Pd-Cu-Sn compound Pd₂CuSn₄ (R3̄m), P = 4 GPa
functional: HISS
atomic volume: 19.8 Å^3/atom

Ga₂TeSe₂ (Cm)
functional: rVV10
atomic volume: 28.0 Å^3/atom
expt.: Ga2TeSe2 (I41md): volume = 28.26 Å³/atom (diffraction)

CdZnS₂ (cadmium zinc sulfide) (P4̄m2), P = 0.5 GPa
functional: rVV10+U
atomic volume: 22.7 Å^3/atom

Zn₂Cu₃Ge (zinc copper germanide) (R3̄m)
functional: SG4
atomic volume: 13.3 Å^3/atom

In₄Al₂AsPSb₄ (C2)
functional: hybrid DFT (HSE06)
atomic volume: 30.1 Å^3/atom

In3BP4 (Amm2)
functional: r²SCAN+D3(BJ)
atomic volume: 21.6 Å^3/atom

GaAl₂BSb₄ (Pm)
functional: DFT (PBEsol)
atomic volume: 25.8 Å^3/atom

Ga₃BNAs₃ (Pmm2)
functional: DFT (r2SCAN)
atomic volume: 17.2 Å^3/atom

CdHgS₂ (cadmium mercury sulfide) (I4̄2d)
functional: hybrid DFT (HSE06)
atomic volume: 25.7 Å^3/atom

Si₂Ge₃ (Imma)
functional: GFN1-xTB (tight binding)
atomic volume: 23.4 Å^3/atom

YC₂ (yttrium carbide) (C2/m)
functional: HSE12+SOC
atomic volume: 13.1 Å^3/atom
expt.: YC2 (I4/mmm): volume = 13.95 Å³/atom (diffraction)

Ta₅NbC₃ (tantalum niobium carbide) (P3m1)
functional: DFT (PBEsol)
atomic volume: 13.6 Å^3/atom

Al-Ag-Cu compound AlAgCu₂ (P4mm)
functional: DFT (PBEsol)
atomic volume: 13.5 Å^3/atom

Sc-Cu compound ScCu₅ (F4̄3m)
functional: DFT-LDA
atomic volume: 12.5 Å^3/atom

V-Ir-Ga compound V₂Ir₃Ga (P4/mmm)
functional: vdW-DF2
atomic volume: 15.1 Å^3/atom

LaNbO4 (I41/a), +3% uniaxial strain along [001]
functional: DFT (r2SCAN)
atomic volume: 14.4 Å^3/atom
expt.: unstrained LaNbO4 (C2/c): volume = 13.95 Å³/atom (diffraction)